NiSi in Pmmn was studied in GGA-PBEsol, where its volume equals 11 Å³/atom. As measured, NiSi (Pnma) has a volume of 12.15 Å³/atom (diffraction).
Fe2CoPdNi4 in #51 (2 + 2 superlattice) was studied in GGA-PBEsol, where its volume equals 11 Å³/atom.
Within GGA-PBEsol, WIr5 in Cmmm is found to have a volume of 14 Å³/atom.
Within r²SCAN, Ba4CuAuAs2 in #129 (2 + 2 superlattice) is found to have a volume of 31 Å³/atom.